Simulation summary

With DFT-PBE, we obtain for platinum silicide [F-43m, cubic] (remark: doubtful: it includes the strain energy of another functional's geometry) an enthalpy of formation of -0.39 eV/atom. Experimentally, PtSi (Pnma) has a formation enthalpy of -120 kJ/mol (298.15 K).
With PW91, we obtain for Ti3WCN3 [P3m1, trigonal] ([11-20] axis strained uniaxially by +1.5%) a density of states within about 0.2 eV of the Fermi energy of 0.681 states/eV per atom.
Calculations on B1 lutetium monoselenide with DFT-r2SCAN (remark: without LO-TO splitting) yield an ω_max(Γ) of 187 cm⁻¹.
With r2SCAN+D3(BJ)-ATM, we obtain for ordered BaSe0.75S1.25 [P1, triclinic] (remark: doubtful: it includes the strain energy of another functional's geometry) an enthalpy of formation of -1.71 eV/atom.
Calculations on Ti2NbSi6 [C222, orthorhombic] with rev-vdW-DF2 (remark: doubtful: it includes the strain energy of another functional's geometry) yield an enthalpy of formation of -0.55 eV/atom.
Calculations on Ti3LiO4 [Cmmm, orthorhombic] (5 GPa) with DFT-r2SCAN yield a distance from oxygen to the furthest atom in its first coordination sphere of 2.141 Å and a volume change of -2.271 %.
Calculations on vacancy-ordered double perovskite Cs2SnCl6 [Fm-3m] (+1% biaxial strain in the (001) plane) with PET-OMAD-S+D3(BJ) (machine-learned potential) yield a strain energy E_s of 0.435 meV atom⁻¹ and a mean in-plane stress σ_∥ (positive = tensile) of 0.241 GPa.
Calculations on In4Ga4SSe7 [P3m1] (+0.75% biaxial strain in the (0001) plane) with r2SCAN+D3(BJ) yield a calculated smallest valence-to-conduction band gap at the same k-point of 0.820 eV.
Calculations on Pb2ZrTiO6 [P4/mmm] with SevenNet-l3i5 (machine-learned potential) yield a polycrystalline shear modulus in the Voigt-Reuss-Hill approximation of 78.18 GPa, a Young's modulus E in the Hill approximation of 202.2 GPa, a c11 of 268.9 GPa, a c12 of 126.0 GPa, a c13 of 99.24 GPa and a c33 of 279.1 GPa. Experiment gives PbZr0.5Ti0.5O3 (alloy) a shear modulus of 30 GPa (ceramic, sample possibly porous).
With rev-vdW-DF2, we obtain for Ga2SbCl [P-6m2] a lattice parameter a of 3.657 Å, a c of 19.64 Å, a density ρ of 4.332 g/cm³, a nearest-neighbor distance averaged over all atoms of 2.618 Å, a shortest Cl–neighbor distance in the first coordination shell of 2.643 Å and a distance from chlorine to the furthest atom in its first coordination sphere of 2.643 Å.
With SevenNet-l3i5 (machine-learned potential), we obtain for Hf2ZrPb3O9 [Pmm2, orthorhombic] (remark: without LO-TO splitting) an ω_max(Γ) of 691 cm⁻¹.
Calculations on BaSn3O4 [Cm] with rev-vdW-DF2 yield an enthalpy of formation of -1.66 eV/atom.
Calculations on InCu7O4 [C2/m] (+2.25% biaxial strain in the (001) plane) with MACE-MPA-0 (machine-learned potential) yield a volume per atom of 14.6 Å³/atom.
With DFT (LDA), we obtain for AlAg [P6_3/mmc, hexagonal] (using the CoAl cell parameters) (remark: doubtful) an average Fermi velocity of 8.101 10⁵ m/s.
Calculations on a nanosheet of Hf3S5Te with DFT-PBEsol yield a VBM depth below vacuum of 5.88 eV.
Calculations on Sb2Se2Te [R-3m, rhombohedral] (+3% biaxial strain in (0001), no Poisson relaxation) with PBE+D3 yield a calculated band gap of 0.16 eV.
With rev-vdW-DF2, we obtain for ReNbSe4 [P-6m2, hexagonal] a density of states within about 0.2 eV of the Fermi energy of 0.789 states/eV per atom.
With SCAN, we obtain for MoTiHf2Si4 [Pmmm, orthorhombic] (16 GPa) a density of states within about 0.2 eV of the Fermi energy of 0.491 states/eV per atom.
Calculations on demicheleite-(Br) (bismuth sulfobromide) [Pnma, orthorhombic] (biaxial ε_∥ = -1.5%, (100) plane) with LDA (VWN) yield a calculated band gap of 1.77 eV. Experimentally, unstrained BiSBr (SbSI type, Pnma) has a band gap of 1.88 eV.
With Stillinger-Weber (force field), we obtain for Zn2HgS2Se [Cm] a polycrystalline shear modulus in the Voigt-Reuss-Hill approximation of 28.87 GPa, a Young's modulus E in the Hill approximation of 76.72 GPa, a Voigt-Reuss-Hill Poisson ratio ν_VRH of 0.329, a longitudinal sound velocity v_l (polycrystalline) of 4.416 km/s, an aggregate shear-wave velocity V_S of 2.230 km/s and a θ_D from the mean sound velocity of 263.2 K.
Calculations on Ge5HfN8 [Pm, monoclinic] with PET-MAD-S 1.6 (machine-learned potential) yield a K_0 of 165 GPa.
With DFT-r2SCAN, we obtain for AgH2N [I-4, tetragonal] (2 GPa) a density ρ of 5.045 g/cm³, a nearest-neighbor distance averaged over all atoms of 1.339 Å and an average distance from the Ag site to its first coordination shell of 2.541 Å.
Calculations on WFeSn2O6 [C2/m, monoclinic] with PBE+U yield a lattice parameter a of 9.693 Å, a length of lattice vector b of 5.698 Å, a c of 6.107 Å and a lattice parameter β (conventional cell) of 127.0 °.
Calculations on ZrHfCN [P2/m, monoclinic] ([001] axis strained uniaxially by -1.5%) with rev-vdW-DF2 yield a density of states within about 0.2 eV of the Fermi energy of 0.250 states/eV per atom, a strain energy E_s of 3.905 meV atom⁻¹ and a uniaxial stress σ (positive in tension) of -6.600 GPa.
With DFT-PBEsol, we obtain for ordered Sr0.5Ca0.5RuO3 [P4/mmm, tetragonal] (12 GPa) (remark: doubtful) a net magnetic moment μ of 0.32 μ_B/atom.
Calculations on ordered PtGe0.5Si0.5 [Pmc2_1, orthorhombic] with DFT-PBE yield a distance from germanium to the furthest atom in its first coordination sphere of 2.994 Å.
With DFT (LDA), we obtain for Si8Ge7C [F-43m, cubic] a density of states within about 0.4 eV of the Fermi energy of 0.102 states/eV per atom.
With DFT-PBE, we obtain for LiNa2ClBr2 [P3m1, trigonal] a volume per atom of 23.8 Å³/atom.
With DFT-PBE, we obtain for Zr2LaNaO6 [Amm2, orthorhombic] (remark: doubtful: it includes the strain energy of another functional's geometry) an enthalpy of formation of -3.16 eV/atom.
Calculations on HfFe2PbO6 [P4/mmm, tetragonal] (6 GPa) with MACE-MPA-0 (machine-learned potential) yield a volume per atom of 11.3 Å³/atom.
With DFT-PBEsol, we obtain for VTiO4 [I-4m2, tetragonal] a lattice parameter a of 3.743 Å, a c of 9.363 Å, a density ρ of 4.121 g/cm³, a nearest-neighbor distance averaged over all atoms of 1.909 Å, a shortest V–neighbor distance in the first coordination shell of 1.902 Å and a distance from vanadium to the furthest atom in its first coordination sphere of 1.926 Å.
Calculations on Al2Co3La5 [I2_13, cubic] with DFT-PBE yield a maximum local spin moment of 0.000 μB.